Computed values

Compound & Space group & System & Theory & Result & experiment \\
\hline
LiScRuTe & F-43m & - & r²SCAN & computed bandgap energy 0.00 eV & - \\
Al$_{36}$IrB$_{11}$N$_{48}$ & P1, no. 1 & - & r²SCAN & formation energy per atom -1.29 eV atom⁻¹ & - \\
(311)-oriented FeIr$_2$Be surface & Fm$\bar{3}$m, no. 225 & - & r²SCAN & electron work function 4.50 eV & - \\
Zr$_4$O$_2$N$_3$ & R$\bar{3}$m, no. 166 & - & r²SCAN & bulk modulus B$_0$ 163 GPa & - \\
TaNbO4 & P21 & - & r²SCAN & magnetic moment per atom 0.00 μB/atom & - \\
La$_2$FeAlO$_6$ & R$\bar{3}$, no. 148 & - & r2SCAN+U & density 6.55 g/cm³; formation energy with respect to competing phases 21 meV atom⁻¹ & - \\
Sc2ZrTlP2S2 & R-3m & - & r²SCAN & density 5.10 g/cm³; formation energy with respect to competing phases 12 meV atom⁻¹; cohesive energy per atom 5.17 eV atom⁻¹; density of states at the Fermi energy 0.19 per eV per atom & - \\
SbTe$_2$ & C2/m, no. 12 & - & r2SCAN+rVV10 & formation energy per atom -0.07 eV atom⁻¹ & - \\
Ni2ZnGe & Fm-3m & - & HSE06 & computed bandgap energy 0.00 eV & - \\
CaCu5-type SrCu5 & P6/mmm & - & r²SCAN & bulk modulus B$_0$ 93 GPa & - \\
NiCo$_4$Te$_{10}$ & C2/m, no. 12 & - & PBEsol & magnetic moment per atom 0.00 μB/atom & - \\
(10$\bar{3}$)-oriented TmZrGa$_4$ surface & C2/m, no. 12 & - & r²SCAN & electron work function 4.09 eV & - \\
Ta$_2$O$_5$ & Fm$\bar{3}$m, no. 225 & zirconium atom occupying a tantalum lattice site (Zr$_\text{Ta}$) & derived from HSE06, and from the study of a defect (r2SCAN, against HSE06's band edges) & impurity acceptor level depth, measured from the closest band edge 1.14 eV & - \\
Co$_2$FeAl & P4/mmm, no. 123 & - & r²SCAN & largest atomic magnetic moment 2.97 μB; magnetization 1.28 T; absolute spin polarisation at the Fermi level 80 %; energy by which FM order is favored over the best competing order 114 meV per magnetic atom & Co2FeAl (Fm-3m): saturation magnetisation = 1.23 T (bulk); CoFe0.5Al0.5 (Pm-3m): ordered moment = 2.68 μB (film, 10 nm, for Fe, 300 K, XMCD sum rules) \\
(110)-oriented YAgZrF$_8$ surface & C2/c, no. 15 & - & r²SCAN & E$_{vac}$ − E$_{VBM}$ 7.39 eV & - \\
CaMoS$_4$ & C2/m, no. 12 & - & vdW-DF3-opt2 & magnetic moment per atom 0.00 μB/atom & - \\
CsHf$_8$N$_{10}$ & R$\bar{3}$m, no. 166 & - & r2SCAN+rVV10 & bulk modulus B$_0$ 126 GPa & - \\
(110)-oriented Mg$_3$Zn$_{12}$GeF$_{32}$ surface & Cmmm, no. 65 & - & r2SCAN+rVV10 & γ$_{surf}$ 0.68 J m-2 & - \\
Ta$_5$Nb$_3$O$_{20}$ & C2/m, no. 12 & - & r²SCAN & bulk modulus B$_0$ 174 GPa & - \\
(100)-oriented B20 CoGe surface & - & - & r²SCAN & γ$_{surf}$ 1.17 J m-2 & - \\
La47RuAl16 & I4/mmm & - & PBEsol & magnetic moment per atom 0.00 μB/atom & - \\
(104)-oriented SiAs$_2$O$_5$ surface & Pbcm, no. 57 & - & r²SCAN & γ$_{surf}$ 0.12 J m-2 & - \\
MgB$_2$C$_2$ & Cmce, no. 64 & - & PBEsol & density 2.45 g/cm³; formation energy with respect to competing phases -52 meV atom⁻¹ & - \\
LiTi3Cu2 & P4/nmm & - & r2SCAN+rVV10 & V/N 15.2 Å³ per atom & - \\